First-principles data

## In$_{2}$Al$_{2}$PAs$_{3}$ (space group Cm)
HSE06 results
calculated smallest valence-to-conduction band gap at the same k-point: 1.458 eV

## lutetium cobalt germanide LuCo$_{2}$Ge$_{2}$ (space group I4/mmm), -1.5% axial strain in the [001] direction
LDA results
electronic density of states near the Fermi level (within about 0.2 eV): 0.661 states/eV per atom
ΔE vs. the undeformed cell: 1.779 meV/atom
uniaxial stress σ (positive in tension): -2.316 GPa

## V2Pd (space group P4/nmm)
PBEsol results
formation energy from the elements: -0.19 eV/atom

## Ga$_{2}$AlBP$_{4}$ (space group Amm2), -4.5% axial strain in the [010] direction
PBEsol results
ΔE vs. the undeformed cell: 19.99 meV/atom
uniaxial stress σ (positive in tension): -8.045 GPa

## In$_{3}$AlAs$_{2}$Sb$_{2}$ (space group P3m1), -2% axial strain in the [0001] direction
r2SCAN results
volume per atom: 30.0 A^3/atom

## Ta3Nb2CN4 (space group P3m1)
r2SCAN results
electronic density of states near the Fermi level (within about 0.2 eV): 0.282 states/eV per atom

## strontium chromium niobium oxide Sr$_{2}$CrNbO$_{6}$ (space group C2/m), +2% axial strain in the [010] direction
HSE06 results
remark: not the ground state
longest center-to-vertex distance in the Sr coordination polyhedron: 2.945 Å
average Poisson strain: -0.461 %

## Zr$_{2}$Pt$_{2}$GaAl intermetallic (space group P$\bar{6}$m2)
PBEsol results
formation energy from the elements: -0.97 eV/atom

## titanium aluminum nitride Ti$_{6}$Al$_{2}$N (space group Fm$\bar{3}$m)
r2SCAN results
volume per atom: 15.1 A^3/atom

## magnesium cadmium zinc selenide Mg$_{2}$Cd$_{3}$ZnSe$_{6}$ (space group C222)
r2SCAN results
volume per atom: 26.9 A^3/atom

## MoC (molybdenum monocarbide) (space group Cmcm)
r2SCAN results
volume per atom: 11.3 A^3/atom

## V$_{4}$AlMo$_{3}$ intermetallic (space group Fmmm)
rev-vdW-DF2 results
calculated bandgap: 0.00 eV

## Y$_{4}$Si$_{2}$N (space group I4/mmm)
PET-OMAD-S (machine-learned potential) results
volume per atom: 21.9 A^3/atom

## ZrRuCu$_{2}$ intermetallic (space group P4/mmm)
HSE06 results
remark: doubtful: it includes the strain energy of another functional's geometry
formation energy from the elements: -0.26 eV/atom

## cesium sodium gallium bromide Cs$_{2}$NaGaBr$_{6}$ (space group Fm$\bar{3}$m)
r2SCAN results
low-frequency dielectric constant: 8.3

## Rb$_{2}$PoCl$_{6}$ (space group Fm$\bar{3}$m)
r2SCAN results
m$_{h}$* (harmonic average over directions): 2.162 m_e

## Cd$_{2}$Zn$_{3}$S$_{3}$Se$_{2}$ (space group R3m)
LDA results
m$_{h}$* (harmonic average over directions): 0.240 m_e

## Fr$_{2}$K$_{2}$Br$_{3}$Cl (space group Pm)
r2SCAN results
low-frequency dielectric constant: 5.5

## AsNO (space group I2$_{1}$2$_{1}$2$_{1}$)
HSEsol results
volume per atom: 14.7 A^3/atom

## NbWAl intermetallic (space group Fmm2)
HSE06 results
calculated bandgap: 0.00 eV

## La$_{4}$Zr intermetallic (space group R$\bar{3}$m), at a pressure of 2 GPa
LDA results
electronic density of states near the Fermi level (within about 0.2 eV): 1.555 states/eV per atom

## PbSn$_{4}$SeTe$_{4}$ (space group I4mm)
HSE06 results
effective mass of electrons: 0.23 m_e

## Ni (nickel) (space group Pm$\bar{3}$n)
HSE12 results
remark: doubtful
volume per atom: 11.6 A^3/atom
lab value: Ni (Fm-3m): volume = 10.94 Å³/atom (diffraction)

## Sr$_{4}$Po$_{3}$S (space group Pm$\bar{3}$m)
PBEsol results
polycrystalline shear wave velocity: 1.913 km s⁻¹
θ$_{D}$ from elastic constants: 191.6 K